First-principles data

Formula  Symmetry  Case  experiment  Functional  Remark  Result
ordered RbMgBr1.5I1.5  P-6m2  -  -  BLYP+D3  -  Debye temperature from elastic constants 155.5 K
BAlAsSb(11-20)  R3m  3.9 Å thick layer  -  r²SCAN  -  ionisation energy 5.5 eV
CuGaS2 (copper gallium sulfide)  P3m1  -  -  DFT-LDA  doubtful: it includes the strain energy of another functional's geometry  ΔHf -0.6 eV atom⁻¹
Ge2SnN4  Cc  -  -  SevenNet-0 (machine-learned potential)  -  polycrystalline shear modulus in the Voigt-Reuss-Hill approximation 60.43 GPa; E_VRH 158.0 GPa; highest Gamma-point phonon wavenumber of the calculated cell 764.6 cm⁻¹
anosovite-type tantalum(V) nitride(001)  -  5.1 Å thick layer  Ta3N5 (orthorhombic, Cmcm): ionisation energy = 6.2 eV (nanostructure, UPS)  GGA-PBEsol  -  ionisation energy 5.2 eV
Sn7Ir5  I4mm  -  -  rSCAN  doubtful  DOS within ~0.4 eV of EF 0.312 states/eV per atom
ordered Al0.25In0.25Ga0.5Sb  Pm  -  -  mBJ  -  reciprocal of the direction-averaged inverse hole effective mass 0.104 mₑ
AgCu2Sn  Cmcm  (001) surface, 8.8 Å film  -  MACE-MPA-0 (machine-learned potential)  -  surface energy γ 0.7 J m-2
Si4CGe3  Amm2  neutral hydrogen in an interstitial position (H(i)), supercell size: 32 atoms  -  GGA-PBEsol  -  DOS within ~0.4 eV of EF 0.139 states/eV per atom
tetragonal hafnium oxide(100)  -  8.9 Å thick layer  -  GGA-PBE  doubtful: it includes the strain energy of another functional's geometry  surface energy γ 1.5 J m-2
PtBaSi3(100)  I4mm  6.6 Å thick layer  -  DFT-LDA  -  work function Φ 3.6 eV
ordered Ge0.1Si0.9  Cm  neutral germanium-on-silicon antisite defect (Ge(Si)) (site 1 of 9), supercell size: 30 atoms  -  r²SCAN  -  average outward displacement of the defect's nearest neighbors 0.035 Å; largest atomic shift in the host crystal 0.036 Å
WMo  P2/m  -  -  DFT-LDA  -  computed energy gap 0.0 eV
ordered Mg0.5Zn0.5O(11-20)  R-3m  7.5 Å thick layer  -  r²SCAN  -  mean distance to the closest neighbouring atom 2.036 Å; film thickness measured between the outermost atomic centers 5.906 Å; separation of the closest pair of atoms 1.983 Å
ordered ZrSi0.5Ge0.5O4  Pmmm  -  -  GGA-PBEsol  -  reciprocal of the direction-averaged inverse hole effective mass 2.382 mₑ
ordered Hf0.5Ti0.5Si2(010)  Amm2  7.2 Å thick layer  -  GGA-PBE  -  work function Φ 4.5 eV